Computed values

Crystal, Symmetry, Functional, Maximum Pourbaix decomposition energy per Ni atom at pH 0 from 1.23 to 1.8 V [eV]
ilmenite-type NiMnO3, No. 148, "derived from a Pourbaix diagram (r2SCAN+U, with tabulated energies of ions and oxides)", 1.48